compound	symmetry	system	functional	remark	result	measured
fcc Ir	Fm-3m	-	PBE	-	volume 14.5 A^3/atom	volume 14.15 Å³/atom (diffraction)
ordered Cd$_{0.5}$Zn$_{0.5}$S$_{0.5}$Se$_{0.5}$	P3m1, No. 156	under biaxial strain of -3% in the (0001) plane	PET-OMAD-S (machine-learned potential)	-	volume 22.5 A^3/atom	-
Ca2ZrTiO6	P4/mmm	on the lattice of Pb2ZrTiO6	PBE0	-	calculated direct band gap 4.730 eV	-
HfCuAl	F$\bar{4}$3m, No. 216	-	PBEsol	doubtful	Voigt–Reuss–Hill shear modulus 67.62 GPa; Young's modulus (Voigt–Reuss–Hill average) 174.7 GPa; C$_{11}$ 236.5 GPa; C$_{12}$ 91.39 GPa; C$_{44}$ 64.51 GPa; Hill-averaged Poisson ratio 0.292	-
HfSi3C4	P3m1	-	revPBE	-	reciprocal of the direction-averaged inverse hole effective mass 2.173 mₑ	-
Bi$_{2}$Se	P$\bar{3}$m1, No. 164	+3.6% strain along the [11$\bar{2}$0] axis, no transverse cell relaxation	PBE+D3	doubtful	DOS within ~0.4 eV of E$_{F}$ 0.520 states/eV per atom; energy difference ΔE with respect to the unstrained lattice 7.438 meV per atom	-
TaW$_{2}$MoN$_{4}$	Amm2, No. 38	-	PBEsol	-	DOS within ~0.2 eV of E$_{F}$ 0.439 states/eV per atom	-
MoTeO4	Cmmm	-	PBE	-	net magnetic moment μ 0.33 μB per atom	-
Pb3HfZrTiO9	P3m1	-	PBEsol	doubtful	average electron effective mass 1.32 mₑ	-
TaW$_{2}$MoSe$_{8}$	Pmm2, No. 25	(010)-plane biaxial strain: +2%, cell clamped out of plane	PBE+D3(BJ)	-	energy difference ΔE with respect to the unstrained lattice 10.68 meV per atom; avg. in-plane stress (+ = tension) 4.180 GPa	-
TaNb$_{3}$V$_{2}$C$_{3}$	Cm, No. 8	shear strain of +4.5% between the [001] and [010] directions	PBEsol	-	average nearest-neighbor distance 2.080 Å; distance from niobium to the closest atom in its first coordination shell 2.129 Å; maximum distance from Nb to its first-shell neighbors 2.218 Å	-
ordered Hf$_{0.5}$Zr$_{0.5}$SSe	P3m1, No. 156	under biaxial strain of -1.2% in the (0001) plane	LDA	-	calculated direct band gap 1.064 eV	-